r²SCAN predicts that NbMoB4 (Pmmm) (remark: doubtful: it includes the strain energy of another functional's geometry) has a formation energy of -0.51 eV/atom.

DFT-LDA gives C4 Si3 Sn1 (P4̄3m, No. 215) (+0.5% uniaxial deformation along [111]) an energy relative to the unstrained cell of 0.409 meV/atom and a uniaxial stress, positive in tension of 2.334 GPa.

PET-MAD-S 1.6 (machine-learned potential) gives ilmenite CdSnO3 (R-3) a volume of 13.0 Å³/atom.

GGA-PBE predicts that TiCu (Pmma) has a density of 6.434 g/cm³, a mean distance to the nearest neighbour of 2.642 Å, a lattice constant a of 4.424 Å, a lattice constant b of 2.751 Å, a lattice constant c of 4.725 Å and a mean distance from the Cu site to its 12 nearest neighbours of 2.722 Å. When TiCu (amorphous) is measured, the density is 6.25 g/cm³.

GGA-PBE predicts that CoCuSbP (P3m1) (+2% biaxial strain in the (11-20) plane) has a density of states within about 0.2 eV of the Fermi level of 0.542 states/eV per atom, a mean Fermi velocity of 4.948 10⁵ m/s, an energy relative to the unstrained cell of 4.987 meV/atom and a mean in-plane stress, positive in tension of 2.550 GPa.

GFN1-xTB (tight binding) gives rock salt AlP a bulk modulus of 88 GPa. Experiment gives AlP (F-43m) a bulk modulus of 95 GPa.

r²SCAN gives hexagonal NiSe (P63/mmc) (at 7.5 GPa) a volume of 14.4 Å³/atom. When NiSe (P63/mmc) at ambient pressure is measured, the volume is 15.55 Å³/atom (diffraction).

GGA-PBE gives Pb3 S1 Te2 (I4/mmm, No. 139) (+1.6% biaxial strain parallel to (001)) (remark: doubtful) a hole mass (harmonic mean over directions) of 0.169 m_e.